Computed values

CsCl-type lithium chloride / rev-vdW-DF2 / ΔE_f: -1.72 eV per atom [experiment: LiCl (Fm-3m): formation enthalpy -408.5 kJ/mol (compiled standard enthalpy)]
Zr3Al3C5 [P63/mmc] / DFT (PBE) (remark: doubtful: it includes the strain energy of another functional's geometry) / ΔE_f: -0.62 eV per atom
AgMn4O8 [R-3m] / MS2 (remark: doubtful: it includes the strain energy of another functional's geometry) / ΔE_f: -1.75 eV per atom
Cr3Te [Fm-3m] / DFT (PBE) (remark: doubtful: it includes the strain energy of another functional's geometry) / ΔE_f: 0.60 eV per atom
rhombohedral potassium metaniobate [R3m] / DFT-LDA / ΔE_f: -2.90 eV per atom [experiment: KNbO3 (orthorhombic perovskite, Amm2): formation enthalpy -1336 kJ/mol (powder, 298 K, oxide melt solution calorimetry with thermochemical cycle)]
GaAl₂As₃ [Cm], ordered Cm structure with 44% unlike-atom pairs / DFT (PBE) / ΔE_f: -0.45 eV per atom
ordered TiS₀.₂₅Te₁.₇₅ [P3m1] / rev-vdW-DF2 / ΔE_f: -0.69 eV per atom
BiSe₂ (bismuth diselenide) [C2/m] / vdW-DF-cx (remark: doubtful: it includes the strain energy of another functional's geometry) / ΔE_f: -0.30 eV per atom
Ga₂Al₄N₃Sb₃ [P3m1] / PET-MAD-S 1.6 (machine-learned potential) (remark: doubtful: it includes the strain energy of another functional's geometry) / ΔE_f: -0.39 eV per atom
VCoSi₂ [P4/mmm] / r2SCAN meta-GGA / ΔE_f: -0.27 eV per atom
Mg₃CrAl₉Si₅ [P-62m] / DFT (PBE) / ΔE_f: -0.03 eV per atom
Ti₃Ta₂ [P3m1] / PET-OMAD-S (machine-learned potential) / ΔE_f: 0.10 eV per atom